With PBEsol, we obtain for orthorhombic LaYO$_{3}$ a density of 6.132 g/cm³, a mean distance to the nearest neighbour of 2.261 Å, a lattice constant a of 6.041 Å, a lattice constant b of 8.468 Å, a lattice constant c of 5.840 Å and a mean distance from the Y site to its 6 nearest neighbours of 2.250 Å. As measured, LaYO3 (Pnma) has a = 6.086, b = 8.511, c = 5.89 Å (powder, diffraction, on the paper's own axes). With PBEsol+D3(BJ), we obtain for BaBiO$_{2}$Br (space group I4mm) (+2% uniaxial strain along [110], other dimensions held) a theoretical band gap of 1.51 eV.